First-principles data

DFT-HSE06 gives Cr3MoRu2 in R-3m a bulk modulus of 294 GPa. SevenNet-l3i5 (machine-learned potential) predicts that AgFPbTe in P4/nmm has a bulk modulus of 42 GPa. PET-OMAD-S (machine-learned potential) predicts that GaO3Y in R3c has a bulk modulus of 137 GPa. MACE-MPA-0+D3(BJ) (machine-learned potential) predicts that ordered In0.75Ga0.25S in R3m has a bulk modulus of 22 GPa. PET-MAD-S 1.6 (machine-learned potential) predicts that Cu2GeHgSSeTe2 in Cm has a bulk modulus of 55 GPa. MACE-MPA-0+D3(BJ) (machine-learned potential) predicts that ordered Ca2NCl0.5I0.5 in P-6m2 has a bulk modulus of 57 GPa. DFT-PBEsol predicts that ordered Ba0.5Sr0.5CdOS in P3m1 has a bulk modulus of 60 GPa. DFT-PBEsol gives AgIn2NaS4 in I-4 a bulk modulus of 48 GPa. PET-OMat-S (machine-learned potential) predicts that AsBi3Ga2In2 in Pmm2 has a bulk modulus of 35 GPa. DFT-PBEsol gives ordered Ga0.5Al0.5As0.25P0.5Sb0.25 in Cmm2 a bulk modulus of 71 GPa. DFT-PBEsol gives CuCo5 in P-62m a bulk modulus of 231 GPa. HSE12 predicts that ordered Mg0.25Hg0.5Zn0.25Te in Pmm2 has a bulk modulus of 42 GPa. MACE-MPA-0 (machine-learned potential) predicts that ZrVRu2 in Fm-3m has a bulk modulus of 171 GPa. DFT-PBEsol gives NaCuHgSnS4 in I-4 a bulk modulus of 53 GPa. MACE-MPA-0 (machine-learned potential) gives CoEuMoP2 in I-4m2 a bulk modulus of 55 GPa. DFT-PBEsol predicts that MgRhCu2 in P4/mmm has a bulk modulus of 144 GPa. DFT-HSE06 gives AgTa2 in P4/nmm a bulk modulus of 174 GPa. PET-OMAD-S (machine-learned potential) predicts that BiHf4Sb3Zn4 in I4mm has a bulk modulus of 82 GPa. DFT-PBEsol predicts that Mo2NiRh in P4/mmm has a bulk modulus of 279 GPa. DFT-PBEsol gives H2Hf2Pt in I4/mmm a bulk modulus of 170 GPa. PET-OMAD-S (machine-learned potential) gives SiC (silicon carbide) in I212121 a bulk modulus of 176 GPa. In the lab, SiC (zinc blende (3C, beta), F-43m) shows a bulk modulus of 225 GPa (quoted earlier experiment). PET-OMat-S (machine-learned potential) gives LiCuAl2Se4 in I-42m a bulk modulus of 51 GPa. PET-OMat-S (machine-learned potential) gives ordered Cd0.125Mg0.875S0.625Se0.375 in P3m1 a bulk modulus of 50 GPa. DFT-PBEsol gives LaRhSi in P4/nmm a bulk modulus of 64 GPa.